First-principles data

Compound, Space group, Theory, Result, experimental value
Ga4Co5Mn, P4/mmm, r2SCAN meta-GGA, max. atomic moment 3.30 μB; net magnetization 0.48 T; absolute spin polarisation at the Fermi level 11 %; energy of the lowest non-ferromagnetic order relative to the ferromagnetic state 6 meV per magnetic atom, -
zinc-blende InP, F-43m, HSE06 hybrid DFT, calculated minimum direct band gap 1.35 eV; calculated band gap including spin-orbit coupling 1.32 eV, "band gap 1.42 eV (zincblende), band gap 1.35 eV (cubic (-43m))"